Computed values

With PBE+D3(BJ), we obtain for a free-standing 2D crystal of ordered Hf₀.₅Zr₀.₅Se₂ [No. 12] (2 layers) an electron affinity of 5.15 eV. With TPSS, we obtain for the (112̄0) ordered Mg₀.₇₅Zn₀.₂₅O surface [No. 156] (8.0 Å film) an electron affinity of 2.75 eV. Calculations on a sheet of orthorhombic GeS [Pnma] (1 layer) with LDA yield an electron affinity of 3.57 eV. When GeS (Pnma) is measured, the electron affinity is 4.11 eV (photoemission ionisation energy minus band gap). With PBEsol0, we obtain for a neutral S vacancy (site 1 of 2) in a sheet of W4S3O5 (36-atom cell) (remark: doubtful) an electron affinity of 3.92 eV. With PBE0@PBE, we obtain for the (001) B1 OZn surface (8.5 Å film) an electron affinity of 3.64 eV. In experiments on OZn (phase not stated), the electron affinity is 4.1 eV (from conduction band level). Calculations on the (110) zinc-blende GaSb surface [No. 216] (11.0 Å film) with PBE yield an electron affinity of 4.06 eV. Measurements on the (110) surface of GaSb (F-43m) find an electron affinity of 4.06 eV (single crystal, (110) face, photoelectric threshold minus gap). With HSE06@PBE, we obtain for a free-standing 2D crystal of ordered W₀.₅Mo₀.₅SSe [No. 6] (1 layer) (remark: doubtful) an electron affinity of 3.93 eV. Calculations on the (100) surface of SrCaTi2O6 [I-42m] (5.4 Å film) with PBEsol yield an electron affinity of 2.39 eV. With PBEsol, we obtain for the (010) surface of In2GaPAs2 [Cm] (4.2 Å film) an electron affinity of 3.64 eV. Calculations on the (110) surface of RbNaHI [P4mm] (9.2 Å film) with AM05 yield an electron affinity of 0.77 eV. With HSE06@PBE, we obtain for a (110) thin film of O₄SiZr (about 9 Å thick, with S for the outermost O) an electron affinity of 3.65 eV. Calculations on a free-standing 2D crystal of MoO₈V₂ with r2SCAN+D3(BJ) (remark: doubtful) yield an electron affinity of 7.15 eV. With r2SCAN, we obtain for the (001) facet of molybdomenite (O₃PbSe) (12.8 Å film) an electron affinity of 2.09 eV. Calculations on the (100) Al₃AsP₂ surface [No. 44] (7.8 Å film) with LDA yield an electron affinity of 4.59 eV. With PBEsol, we obtain for a sheet of Hf3TiSe8 an electron affinity of 5.26 eV. With HSE06@PBE, we obtain for the (010) GeN₄Si₂ surface [No. 11] (7.4 Å film) an electron affinity of 4.31 eV.